First-principles data

B2 InPd by rVV10 → formation enthalpy -0.45 eV per atom [lab value: formation enthalpy = -122.8 kJ/mol (powder, 320 K, liquid-tin solution calorimetry)]
tetragonal C2Ca in I4/mmm, tetragonal by BEEF-vdW, with its ensemble's spread → formation enthalpy -0.13 eV per atom [lab value: formation enthalpy = -59.8 kJ/mol (C11, 298 K)]
skutterudite As3Rh by DFT-r2SCAN → formation enthalpy -0.50 eV per atom
monoclinic B8Na2O13 in P21/c, monoclinic by rev-vdW-DF2 → formation enthalpy -2.50 eV per atom [lab value: formation enthalpy = -1413.2 kcal/mol (298 K)]
monoclinic FeGe3K2Se8 in P21, monoclinic by HSEsol → formation enthalpy -0.67 eV per atom
tetragonal Ag2Lu in I4/mmm, tetragonal by DFT-HSE06 → formation enthalpy -0.31 eV per atom
spinel CdS4Yb2 by B3LYP → formation enthalpy -1.65 eV per atom
C14 HfMn2 in P63/mmc, hexagonal by MACE-MPA-0 (a learned potential that was trained on PBE), at its own relaxed structure and not DFT's → formation enthalpy -0.26 eV per atom [lab value: formation enthalpy = -61 kJ/mol, or -0.21 eV per atom (give or take 0.021, by direct synthesis calorimetry)]
Si2ON2 in Cmc21 by vdW-DF2 → formation enthalpy -1.61 eV per atom [lab value: formation enthalpy = -925 kJ/mol (sinoite, 298.15 K)]
hexagonal BIn2O12P3 in P63/m, hexagonal by vdW-DF3-opt2 → formation enthalpy -2.21 eV per atom
Cu2ZnGeSe4 in I-4 by DFT-r2SCAN → formation enthalpy -0.44 eV per atom
double perovskite Ba2NiO6W by PBE+D3 → formation enthalpy -2.37 eV per atom
A15 GeV3 in Pm-3n, cubic by r²SCAN+rVV10 → formation enthalpy -0.40 eV per atom [lab value: formation enthalpy = -141.2 kJ/mol (cubic, 298 K)]
C14 YOs2 in P63/mmc by revPBE+D3 → formation enthalpy -0.28 eV per atom [lab value: formation enthalpy = -74.4 kJ/mol (powder, direct synthesis calorimetry at 1473 K)]
beta-NaFeO2-type GeN2Zn by DFT-PBEsol → formation enthalpy -0.32 eV per atom
monoclinic Ga4S7Sn in Pc, monoclinic by HSEsol → formation enthalpy -0.76 eV per atom